Computed values

orthorhombic molybdenum dioxide (MoO$_2$) (Pbcn)
functional: r²SCAN+U
largest atomic moment: 1.19 μB
magnetisation: 0.67 T
size of the spin polarisation at Fermi level: 100 %

orthorhombic B2 Re3 V1 (Fmm2)
functional: r2SCAN meta-GGA
volume: 11.2 Å³/atom

Na4SiO4 (P-1), ion: Na, by: vacancy, directions: 1
functional: a learned potential (on structures that it relaxed and DFT didn't)
migration barrier for Na by vacancies along the easiest path, by a learned potential: 0.46 eV

Rb2LuAuBr6 (I4/mmm)
functional: HSE06 hybrid DFT
computed least direct gap: 3.36 eV

trigonal Ag3 Cl8 Co1 (P$\bar{3}$)
functional: r²SCAN+U
computed least direct gap: 0.41 eV

Pd4SbTe7 (P3m1)
functional: vdW-DF-cx
net moment: 0.00 μB/atom

tetragonal Ca1 Cr1 O2 (P4/mmm)
functional: r²SCAN linear response, mean field
mean-field Néel temperature by linear response: 1131 K

rhombohedral F6 Mn1 Pb1 (R$\bar{3}$m)
functional: r²SCAN+U
volume: 12.7 Å³/atom

tetragonal Ba2 Cu3 P4 Ta1 (P4$_2$/nnm)
functional: r2SCAN meta-GGA
density: 6.19 g/cm³
energy above competing phases: -60 meV/atom
cohesive energy: 4.59 eV/atom

tetragonal La3 N6 Ta2 (I4/mmm)
functional: r2SCAN meta-GGA
net moment: 0.00 μB/atom

cubic rubidium hexafluorohafnate (Rb$_2$HfF$_6$) (Fm$\bar{3}$m)
functional: DFT (PBE)
density: 4.10 g/cm³
energy above competing phases: 33 meV/atom
cohesive energy: 5.05 eV/atom

rhombohedral Fe4 Ge2 Ta1 (R3m)
functional: DFT (PBE)
volume: 13.2 Å³/atom

Al3VO6 (Pc)
functional: DFT (PBE)
energy of formation: -2.74 eV/atom

RbKPtC2 (P21/m)
functional: a learned potential, quasi-harmonic to first order, on a structure that the potential relaxed and DFT didn't
mean linear thermal expansion at 300 K by a learned potential: 17.8 10⁻⁶/K
mean Grüneisen parameter at 300 K by a learned potential: 1.13
thermal pressure coefficient at 300 K by a learned potential: 1.57 MPa/K

orthorhombic Ba4 F1 I4 N1 (Pnnm)
functional: r²SCAN+rVV10
volume: 36.3 Å³/atom

orthorhombic Ag2 O4 Sr1 (Cmmm)
functional: r2SCAN meta-GGA
net moment: 0.00 μB/atom

tetragonal Bi2 La1 Pd1 (P4/nmm)
functional: r²SCAN+rVV10
net moment: 0.00 μB/atom

tetragonal C2 Co1 U1 (P4/nmm)
functional: DFT (PBE)
volume: 11.0 Å³/atom

orthorhombic Cr1 F4 Li2 (Immm)
functional: r²SCAN+U
volume: 12.2 Å³/atom

Sr2BiTaO6 (R3)
functional: HSE06 hybrid DFT
volume: 15.2 Å³/atom

V3O5(OH) (Cm), double counting: fixed, kelvin: 600
functional: PBEsol+DMFT at 600 K with a fixed double counting, paramagnetic
paramagnet's gap by DMFT: 0.0 eV
mass enhancement by DMFT: 2.4
electronic heat capacity coefficient γ by DMFT, per formula unit: 71.3 mJ/(mol K²)
paramagnet's largest lasting local moment along one axis by DMFT: 1.1 μB
largest instantaneous local moment along one axis by DMFT: 1.77 μB

CrSbO3 (Pnma)
functional: r2SCAN meta-GGA
largest atomic moment: 2.41 μB
magnetisation: 0.00 T
lead of parallel spins over the best other order: -10 meV per magnetic atom

orthorhombic Ag1 Bi1 O6 Pd2 (Cmmm)
functional: r²SCAN+rVV10
shear modulus: 43.4 GPa
Young's modulus: 120 GPa

Ni7In2Si8O26 (P1), compare: mixture
functional: DFT-LDA
volume in LDA: 9.76 Å³ per atom
formation energy in LDA: -2.138 eV per atom
largest moment on an atom in LDA: 1.53 μB

tetragonal Tl2201 (Tl$_2$Ba$_2$CuO$_6$) (I4/mmm)
functional: r2SCAN meta-GGA
volume: 16.0 Å³/atom
experiment: Tl2Ba2CuO6 (Cmce): volume = 15.87 Å³/atom (diffraction)

orthorhombic C2 Ca1 N2 Pt1 (Imma)
functional: DFT (PBE)
net moment: 0.00 μB/atom

monoclinic beryllium tetrafluoroborate (Be(BF$_4$)$_2$) (C2)
functional: HSE06 hybrid DFT
computed least direct gap: 10.58 eV

trigonal Cu1 Nb2 Se4 (P3m1)
functional: r²SCAN+rVV10
volume: 20.3 Å³/atom

cubic Ho3 N4 W1 (Pm$\bar{3}$m)
functional: r2SCAN meta-GGA
energy of formation: -1.41 eV/atom

MgAu8Sb (P4/m)
functional: r²SCAN+rVV10
computed band gap: 0.00 eV

orthorhombic Li1 P2 Rb1 Si1 (Cccm)
functional: r²SCAN+rVV10
volume: 22.7 Å³/atom

Na2UF6 (Immm)
functional: r²SCAN+U
largest atomic moment: 1.67 μB
magnetisation: 0.00 T
lead of parallel spins over the best other order: -1 meV per magnetic atom